First-principles data

formula, space group, system, functional, remark, result, experiment
Bi1 Cl4 Cu2 S2 Sb1, No. 38, -, HSE, -, calculated minimum direct band gap 1.500 eV; median photon energy hν for optical transitions 5.941 eV, -
Al1 Ge1 Zr1, No. 63, -, rMS-RPBEl, -, calculated VBM–CBM gap 0.00 eV, -
C2 Pb1 Si1 Ti4, No. 187, -, HSE, -, atomic volume 14.0 A^3/atom, -
Cu1 P2 Ti6, No. 189, -, r²SCAN, -, elastic constant C33 225.5 GPa; elastic constant C44 104.6 GPa; ν_H 0.249; longitudinal wave velocity of the polycrystalline aggregate 7.409 km/s; aggregate shear-wave velocity V_S 4.285 km/s; Debye temperature (elastic) 574.8 K, -
Cu3 Se2, No. 155, (0001) in-plane biaxial strain of +3.6%, GGA-PBEsol, -, electronic density of states near the Fermi level (within about 0.2 eV) 0.598 states/eV per atom; strain energy 12.49 meV/atom; mean in-plane stress (negative in compression) 3.597 GPa, -
fcc Ni, -, -, GGA-PBEsol, -, m_L (most magnetic element) 0.046 μB, -
SrHfTeO6, P312, -, mBJ, doubtful, hole effective mass m_h* harmonically averaged over directions 7.518 m0, -
ordered Hf0.5Zr0.5Ga, No. 119, -, r²SCAN, doubtful: the cell may not be fully relaxed, atomic volume 18.7 A^3/atom, -
antiperovskite Ca3SnO, Pm-3m, -, SevenNet-0 (machine-learned potential), -, atomic volume 22.7 A^3/atom, volume 22.59 Å³/atom (diffraction)
Cr1 Hf1 N6 Zr4, No. 12, -, r²SCAN, -, atomic volume 12.9 A^3/atom, -
Cu2GeS3, Imm2, -, LDA, -, electronic density of states near the Fermi level (within about 0.2 eV) 0.106 states/eV per atom, -
Hf1 Ti5, No. 38, -, PET-OMat-S (machine-learned potential), -, bulk modulus 103 GPa, -
Ge3 Mg2 S6 Zn1, No. 10, pressurized to 3 GPa, r2SCAN+rVV10, -, electronic density of states near the Fermi level (within about 0.4 eV) 0.043 states/eV per atom, -
C8 Hf2 Ta3 V3, No. 10, -, MACE-MPA-0 (machine-learned potential), -, bulk modulus 316 GPa, -
In2 Mg1 Se6 Si1, No. 148, -, r²SCAN, -, atomic volume 23.4 A^3/atom, -
C12H12N2Te2, No. 2, +1.2% uniaxial deformation along [001], rVV10, -, electron effective mass 0.93 m0, -
Ag2 Be1 S4 Sn1, No. 121, -, r²SCAN, -, a 5.252 Å; c-axis length 12.25 Å; density ρ 4.637 g cm⁻³; mean nearest-neighbour distance 2.277 Å, -
fcc Ru, -, -, r²SCAN, -, bulk modulus 334 GPa, Ru (P63/mmc): bulk modulus 320.8 GPa (300 K)
Se2 Te4 W3, No. 187, (0001) in-plane biaxial strain of +1%, rev-vdW-DF2, -, atomic volume 25.0 A^3/atom, -
Pt7 Sb1, No. 225, -, GGA-PBEsol, -, E_form -0.11 eV per atom, -
B1 Ga1 N2, No. 156, (0001) in-plane biaxial strain of -1%, MVS, -, electron effective mass 0.38 m0, -
Mg2 Pb1 S3, No. 156, -, r2SCAN+rVV10, -, atomic volume 25.8 A^3/atom, -
Ba2 O8 Sr1 Ta2, No. 166, -, SOGGA, doubtful, hole effective mass m_h* harmonically averaged over directions 2.618 m0, -
Ge1 Pb2 Te4 Zn1, No. 65, -, HSE, doubtful: it includes the strain energy of another functional's geometry, E_form -0.21 eV per atom, -
C5 Cr1 Si3 W1, No. 156, same cell size and shape as WTiSi3C5, GGA-PBEsol, -, calculated VBM–CBM gap 0.00 eV, -
C6 N4, No. 14, -, r2SCAN+D3(BJ), -, atomic volume 15.1 A^3/atom, -
ordered Ba0.5Sr0.5Co2O4, No. 162, -, LDA, not the ground state, net magnetization 0.51 Bohr magnetons per atom, -
K1 O2 Y1, No. 194, -, RPA@r2SCAN, -, E_form -3.06 eV per atom, -
La1 P1 S1 Zn1, No. 166, -, BEEF-vdW, -, elastic constant C33 71.74 GPa; elastic constant C44 25.43 GPa; ν_H 0.362; longitudinal wave velocity of the polycrystalline aggregate 4.126 km/s; aggregate shear-wave velocity V_S 1.919 km/s; Debye temperature (elastic) 223.7 K, -
θ-Al2Cu, No. 140, (100) in-plane biaxial strain of -2.4%, GGA-PBEsol, doubtful, strain energy 12.06 meV/atom, -
ordered AgSn1.5Ge0.5Te3, No. 12, -, LDA, -, electronic density of states near the Fermi level (within about 0.4 eV) 0.366 states/eV per atom, -
Au6 Si1, No. 148, -, GGA-PBEsol, -, atomic volume 16.8 A^3/atom, -